Calculated properties

| Formula | Space group | System | Functional | Result | observed |
|---|---|---|---|---|---|
| tantalum niobium phosphide TaNb3P4 | C2 | - | DFT-PBEsol | shortest Nb–neighbor distance in the first coordination shell 2.512 Å; distance from Nb to its farthest first-shell neighbor 2.525 Å | - |
| lanthanum lutetium aluminum oxide La2LuAl3O9 | Cmmm | under 7.5 GPa | PET-MAD-S 1.6 (machine-learned potential) | volume per atom 10 Å³/atom | - |
| rock-salt AgCl | - | with the lattice vectors of AgBr | DFT-PBEsol | elastic stiffness constant C11 24.91 GPa; elastic stiffness constant C12 28.36 GPa; elastic stiffness constant C44 8.07 GPa | unstrained AgCl (Fm-3m): C11 59.6 GPa (single crystal), C12 36.46 GPa (single crystal, 300 K); unstrained AgCl (rock-salt, Fm-3m): C44 6.16 GPa (single crystal, 300 K) |
| lithium nickel iodide LiNiI4 | - | 2D sheet | DFT-PBE | WF 5.4 eV | - |
| CuPt-ordered GaAlAs2 | - | - | SevenNet-0 (machine-learned potential) | volume per atom 24 Å³/atom | - |
| GeSi4 | R-3m | -1.5% (0001) biaxial strain | Tersoff (force field) | E(ε) − E(0) 6.170 meV per atom; mean in-plane stress σ_∥ (positive = tensile) -3.261 GPa | - |
| WTeO6 | Fm-3m | - | DFT-PBEsol | computed energy gap 1.5 eV | - |
| bismuth scandium oxide Bi3ScO6 | P3m1 | - | DFT-PBE | hole effective mass m_h* harmonically averaged over directions 0.622 m0 | - |
| PtBi4 intermetallic | P4/nbm | [110], [001] shear strain component = +1.8% | DFT-PBE | E(ε) − E(0) 0.066 meV per atom; shearing stress 0.071 GPa | - |
| Zr2PbSiO8 | I-4m2 | +2.4% [001] uniaxial strain | PBE0@PBE | computed energy gap 4.4 eV | - |
| GeTe | - | 2D sheet, in-plane ε_xx = ε_yy = +0.5% | HSE03 | E_vac − E_VBM 4.2 eV | - |
| TaSi7C8 | R3m | - | MACE-MPA-0 (machine-learned potential) | arithmetic mean of the Voigt and Reuss shear moduli 119.5 GPa; E_VRH 300.4 GPa; elastic stiffness constant C11 391.1 GPa; elastic stiffness constant C12 127.9 GPa; elastic stiffness constant C13 93.97 GPa; elastic stiffness constant C33 441.6 GPa | - |
| tin lead germanide SnPbGe2 | Pmm2 | +0.8% [001] uniaxial strain | DFT-PBE | volume per atom 32 Å³/atom | - |
| ilmenite-type KSbO3 | - | - | DFT (LDA) | arithmetic mean of the Voigt and Reuss shear moduli 36.75 GPa; E_VRH 95.57 GPa; elastic stiffness constant C11 177.3 GPa; elastic stiffness constant C12 85.90 GPa; elastic stiffness constant C13 34.89 GPa | - |
| scandium copper indium oxide ScCu2InO4 | C2/m | +0.75% [001] uniaxial strain | DFT-r2SCAN | distance from In to its farthest first-shell neighbor 2.205 Å; mean lateral strain ε_lat -0.187 % | - |
| CsRbAgAsCl6 | F-43m | with the lattice vectors of CsRbAgSbCl6 | DFT-r2SCAN | average distance from each atom to its closest neighbor 2.809 Å; As-site bond length averaged over the 6 nearest neighbours 2.539 Å | - |